| compound | symmetry | system | method | mean atomic volume [Å^3/atom] | experiment |
|---|---|---|---|---|---|
| FeNi7 | Cmmm | -2.4% uniaxial strain along [001] | PBEsol | 10 | - |
| InGaAl₃As₅ | R3m, rhombohedral | +1.5% biaxial strain in the (0001) plane | PET-MAD-S 1.6 (machine-learned potential) | 24 | - |
| Ba₂SrTi₃O₉ | Cmmm, orthorhombic | +2% biaxial strain in the (001) plane | MACE-MPA-0 (machine-learned potential) | 13 | - |
| GaN (gallium nitride) | P6₃/mmc, hexagonal | - | PBEsol | 10 | GaN (P63mc): volume 11.52 Å³/atom (diffraction) |
| Mg4PbSi | R3m | - | MACE-MPA-0 (machine-learned potential) | 24 | - |
| Zr₃SnO₈ | I4̄2m, tetragonal | - | PBEsol | 11 | - |
| Pd | Fm-3m | at 3 GPa | PET-OMat-S (machine-learned potential) | 15 | Pd (Fm-3m) at ambient pressure: volume 14.71 Å³/atom (diffraction) |
| Cu2SnHfO4 | Cm | - | vdW-DF-cx | 14 | - |
| TiWAl₂Ni₂ | Imm2, orthorhombic | - | MACE-MPA-0 (machine-learned potential) | 13 | - |
| HfTiC2 | P4/mmm | - | PET-OMAD-S (machine-learned potential) | 11 | - |
| TiTaC₂ | Pmmn, orthorhombic | +2.4% uniaxial strain along [100] | r2SCAN+SOC | 11 | - |
| wurtzite magnesium telluride | P6₃mc, hexagonal | - | PET-MAD-S 1.6 (machine-learned potential) | 34 | volume 33.00 Å³/atom (diffraction) |
| Mg₃MnZn₂O₆ | P3m1, trigonal | P3m1 order with 12% unlike pairs | PBEsol | 12 | - |
| Ag₂TaNbO₆ | R3̄, rhombohedral | +1% uniaxial strain along [0001] | PBEsol | 12 | - |
| Sr₂ZrTiO₆ | Fm3̄m, cubic | - | PBEsol | 13 | - |
| K₃Na₃Li₆As₄ | Cm, monoclinic | - | PET-OMat-S (machine-learned potential) | 27 | - |
| HfTaC₂ | R3m, rhombohedral | - | PET-OMAD-S (machine-learned potential) | 15 | - |
| SrMg2N2 | P-3m1 | - | PBE | 15 | - |
| Sc₂BN₃ | P3̄m1, trigonal | - | PET-OMat-S (machine-learned potential) | 9 | - |
| ordered Nb₀.₅Ta₀.₅Ge | P4/mmm, tetragonal | - | LDA | 17 | - |
| MnSbS₃ | R3̄, rhombohedral | -2.4% biaxial strain in the (0001) plane | rVV10 | 21 | - |
| Ru (ruthenium) | Fm3̄m, cubic | - | PBE | 14 | Ru (P63/mmc): volume 13.55 Å³/atom (diffraction) |
| Sc₂InAlN₄ | P2/m, monoclinic | -1% biaxial strain in the (001) plane | LDA | 10 | - |
| MgCdZn₄O₆ | P3m1, trigonal | +0.5% uniaxial strain along [1-100] | PBEsol | 13 | - |